DFT results

Q: What does r2SCAN give for tetragonal WP (I4<sub>1</sub>md)?
A: The resistivity from phonons at 300 K (in the basal plane) is 29.13 μΩ cm, the resistivity from phonons at 300 K (along c) is 24.08 μΩ cm, the electron-phonon coupling constant λ is 0.668 and the electrons' mean free path at 300 K is 4.498 nm.
In experiments on WP (Pnma), the electron–phonon coupling constant is 0.453 (single crystal, by McMillan's formula, McMillan formula). In experiments on WP (orthorhombic MnP-type (B31), Pnma), the resistivity is 40 μΩ cm (single crystal, 295 K, four-probe resistivity).

Q: What does optPBE-vdW give for monoclinic Po<sub>3</sub>TeCl<sub>4</sub> (Cm)?
A: The theoretical band gap is 0.55 eV.

Q: What does GAM give for rhombohedral Li<sub>2</sub>TlSbBr<sub>6</sub> (R-3)?
A: The volume is 35.5 Å³/atom.

Q: What does PET-OMat-S (machine-learned potential) give for V2TiO5 (Cmcm)?
A: The bulk modulus is 173 GPa.

Q: What does BLYP+SOC give for MgMn3Se2Te2 (P3m1) (at 8 GPa)?
A: The net magnetic moment is 1.13 μB/atom.

Task: estimate the HSE06 result for cubic BaSrZn (F-43m).
Answer: volume 44.8 Å³/atom

Q: What does MACE-MPA-0 (machine-learned potential) give for hexagonal NbAgAu (P6<sub>3</sub>/mmc)?
A: The lowest optical phonon at the zone centre (negative if imaginary) is 28.75 cm⁻¹.

Task: estimate the r²SCAN+SOC result for Na3LuI6 (R3).
Answer: theoretical smallest direct gap 3.818 eV

Task: estimate the PET-OMAD-S (machine-learned potential) result for rhombohedral HgPb<sub>3</sub>Se<sub>3</sub>Te (R3m) (P = 4 GPa).
Answer: volume 24.9 Å³/atom

Task: estimate the r2SCAN result for monoclinic SrRuCdH<sub>6</sub> (Cm).
Answer: formation energy -0.36 eV/atom

Q: What does HISS give for cubic ZrPtCuAl (F-43m)?
A: The theoretical band gap is 0.00 eV.

Task: estimate the HSE06 result for rhombohedral NaRhS<sub>2</sub> (R-3m).
Answer: theoretical smallest direct gap 1.841 eV